Computed values

YScInN3 (space group Cm), +1.5% [001]/[010] shear strain by PET-OMat-S (machine-learned potential) => energy relative to the unstrained cell 1.006 meV/atom, shear stress 1.618 GPa
W2Mo2Se7Te (space group Pm) by GFN1-xTB (tight binding) => volume 19.4 Å³/atom
ScAlO3 (scandium aluminate) (space group R-3) by DFT (PBE) => computed smallest direct gap 4.687 eV
NiFe (space group P-6m2) by MEAM (force field) => volume 11.5 Å³/atom [experiment: NiFe (P4/mmm): volume 11.49 Å³/atom (diffraction)]
zinc blende cadmium selenide (space group F-43m), uniaxial strain ε = +3% along [001] by revPBE+D3(BJ) => energy relative to the unstrained cell 1.532 meV/atom, uniaxial stress, positive in tension 0.610 GPa
Mn6PtNiN2 (space group P4/mmm) by DFT-LDA => density 10.34 g/cm³, mean distance to the nearest neighbour 1.976 Å, lattice constant a 3.664 Å, lattice constant c 7.317 Å, mean distance from the Pt site to its 12 nearest neighbours 2.612 Å
InSc2AlO6 (space group R3), +0.5% (0001) biaxial strain by LAK => computed smallest direct gap 4.649 eV
LiBGeO4 (space group I-4), -1.2% (001) biaxial strain by DFT (PBEsol) (remark: doubtful) => hole mass (harmonic mean over directions) 3.703 m_e
TaReSi (space group Ima2), +1% biaxial strain in the (100) plane by DFT (PBEsol) => density of states within about 0.4 eV of the Fermi level 0.483 states/eV per atom, energy relative to the unstrained cell 3.042 meV/atom, mean in-plane stress, positive in tension 3.147 GPa
CSi7 (space group R3), uniaxial strain ε = -1.5% along [11-20] by GFN1-xTB (tight binding) => volume 17.2 Å³/atom
TiMoCoAl (space group Pmmm), +3% (010) biaxial strain by WC => volume 14.1 Å³/atom
TaGa3 (space group I4/mmm) by PET-OMAD-S (machine-learned potential) => volume 15.4 Å³/atom [experiment: volume 16.05 Å³/atom (diffraction)]
NaMnP (space group P4/nmm) by r2SCAN meta-GGA (remark: doubtful) => formation energy -0.48 eV/atom
hcp nickel by PW91 => density of states within about 0.2 eV of the Fermi level 2.067 states/eV per atom, spin polarisation near the Fermi level -83.19 %, largest spin moment on one atom 0.659 μB [experiment: Ni (Fm-3m): ordered moment 0.62 μB (for Ni, neutron scattering)]
In6P5As (space group P3m1) by r²SCAN+rVV10 => electron effective mass 0.05 m_e
CsCl-type iron monoaluminide, +1.6% (001) biaxial strain by DFT-LDA => volume 11.3 Å³/atom [experiment: unstrained FeAl (Pm-3m): volume 12.32 Å³/atom (diffraction)]
LaHg2 (space group P6/mmm), -2% (0001) biaxial strain by r2SCAN meta-GGA => lowest optical phonon at the zone centre (negative if imaginary) 43.85 cm⁻¹
MnFeIr3Ni3 (space group P-4m2) by PET-OMat-S (machine-learned potential) => formation energy -0.11 eV/atom
InGaPAs (space group Pmm2), +1.5% biaxial strain in the (001) plane by MACE-MPA-0+D3(BJ) (machine-learned potential) => lowest optical phonon at the zone centre (negative if imaginary) 70.99 cm⁻¹
Ge3Si3N8 (space group Imm2) by DFT (PBE) => lattice constant a 5.679 Å, lattice constant b 5.703 Å, lattice constant c 8.052 Å, density 5.275 g/cm³, mean distance to the nearest neighbour 1.869 Å, shortest distance from N to its first shell of neighbours 1.804 Å
Pb8STe7 (space group Pmmm) by HSE06 hybrid DFT => computed band gap 0.84 eV
GdVO4 (space group I41/amd), +2% biaxial strain in the (110) plane, other dimensions held by DFT (PBE) => electron effective mass 1.13 m_e
Ag2InGaS4 (space group I-4), at 2 GPa by DFT (PBE) => volume 22.9 Å³/atom
SnSi5C4Ge2 (space group Pmm2) by DFT (PBEsol) (remark: doubtful: it includes the strain energy of another functional's geometry) => formation energy 0.30 eV/atom